HSE06 run on BaAl2S4 (barium thioaluminate) [Cccm] finished: theoretical least direct gap = 4.80 eV, theoretical band gap with spin-orbit coupling = 4.78 eV [experiment: BaAl2S4 (cubic, Pa-3): band gap 4.1 eV]
HSE06 run on Ce2 Cs3 Pu1 Se6 [C2/m] finished: theoretical least direct gap = 2.66 eV
GW (G0W0 from HSE06) run on Mg1 N2 Ti1 [I41/amd] finished: theoretical least direct gap = 0.94 eV, quasiparticle weight at valence top = 0.77, quasiparticle weight at conduction bottom = 0.78
HSE06 run on Ba3 Br2 O2 [C2/m] finished: theoretical least direct gap = 4.05 eV, theoretical band gap with spin-orbit coupling = 3.78 eV
HSE06 run on C22H24Cl2Cu2F2N4O12 [P-1] finished: theoretical least direct gap = 3.15 eV
r2SCAN+rVV10 run on C17H12ClN3O5 [P-1] finished: theoretical least direct gap = 2.14 eV
HSE06 run on Cs2NpO2Cl4 [I4/mmm] finished: theoretical least direct gap = 3.68 eV
GW (G0W0 from r2SCAN) run on BN [F-43m] finished: theoretical least direct gap = 11.57 eV, quasiparticle weight at valence top = 0.84, quasiparticle weight at conduction bottom = 0.86 [experiment: BN (hexagonal (layered), P63/mmc): smallest direct gap 6.42 eV (film, 300 K, photocurrent excitation spectroscopy)]
HSE06 run on CaNiSi2O6 clinopyroxene finished: theoretical least direct gap = 6.04 eV
HSE06 run on Fe1 O4 Ru1 [P21/c] finished: theoretical least direct gap = 1.51 eV
HSE06 run on Ge1 S4 Tl2 U1 [P2/m] finished: theoretical least direct gap = 1.81 eV
r2SCAN+U run on Mg1 Mn2 O12 V4 [C2] finished: theoretical least direct gap = 1.08 eV
HSE06 run on Eu2NbVO6 [P21/c] finished: theoretical least direct gap = 0.60 eV
HSE06 run on Br7 Cs3 Pu2 [Cmmm] finished: theoretical least direct gap = 0.93 eV
HSE06 run on C18H13BrN2O2 [Pc] finished: theoretical least direct gap = 2.76 eV, theoretical band gap with spin-orbit coupling = 2.66 eV
HSE06 run on P1 Rb1 S4 Zn1 [P21/m] finished: theoretical least direct gap = 3.32 eV, theoretical band gap with spin-orbit coupling = 3.21 eV